Calculated properties

| crystal | space group | case | expt. | theory | volume [Å³/atom] |
|---|---|---|---|---|---|
| monoclinic CaF2·5H2O | C2, no. 5 | - | - | r2SCAN+D3 | 9 |
| hexagonal SrSc2Pt3 | P6/mmm, no. 191 | - | - | r2SCAN meta-GGA | 21 |
| orthorhombic Pb3O2(TeO3) | Cmc2_1, no. 36 | - | - | DFT (PBE) | 20 |
| cubic ordered Cd0.25Zn0.75S | P-43m, no. 215 | - | - | r2SCAN meta-GGA | 21 |
| tetragonal MnAlSi | P4/mmm, no. 123 | spin-paired calculation | - | r2SCAN meta-GGA | 12 |
| triclinic K3SbS2F4 | P1, no. 1 | - | - | r2SCAN+rVV10 | 21 |
| tetragonal Rb2CdSiTe4 | I-42m, no. 121 | - | - | r2SCAN+rVV10 | 35 |
| triclinic bismuth niobate | - | - | volume = 13.55 Å³/atom (diffraction) | r2SCAN meta-GGA | 14 |
| tetragonal BaLaAlO4 | I4mm, no. 107 | - | - | r2SCAN meta-GGA | 14 |
| cubic YbPaOs2 | Fm-3m, no. 225 | - | - | r2SCAN meta-GGA | 20 |
| monoclinic Sn (tin) | P2/m, no. 10 | - | Sn (I41/amd): volume = 27.06 Å³/atom (298 K, diffraction) | r2SCAN meta-GGA | 37 |
| LiBaTaSe4 | I-4 | - | - | DFT (PBE) | 31 |